Simulation summary

Ba2YNbO6 [Fm-3m], (110) surface, 11.9 Å film | HSE06@PBE | calculated electronic band gap: 4.0 eV [measured: bulk Ba2YNbO6 (Fm-3m): band gap 3.8 eV (powder, diffuse reflectance)]
TaMoSe₃Te [P3m1, #156] | rev-vdW-DF2 | cell length a: 3.431 angstrom | lattice parameter c: 13.24 angstrom
Ag₃IBr₂ [P-3m1, #164], neutral iodine monovacancy (V_I), 24-atom cell, chemical potentials of the pure elements | MACE-MPA-0 (machine-learned potential) | defect formation enthalpy ΔHf: 1.4 eV
SnTe₂ [Pa-3, #205], (001) surface plane, 14.9 Å slab | LDA | E_vac − E_CBM: 4.3 eV
hcp Y, (11-20) surface plane, 9.0 Å slab | PET-OMat-S (machine-learned potential) | E_surf: 0.9 J m⁻²
Ga₂Al₂N₂AsP [P2, #3] | GGA-PBEsol (remark: doubtful: it includes the strain energy of another functional's geometry) | energy of mixing ΔE_mix (reference states: GaAlNAs and GaAlNP, both in space group P2221): 4.960 meV per atom
ZrSnTe10, sheet | HSE | calculated electronic band gap: 0.0 eV
MgZnSe2 [P3m1] | r²SCAN | cell length a: 4.103 angstrom | lattice parameter c: 6.726 angstrom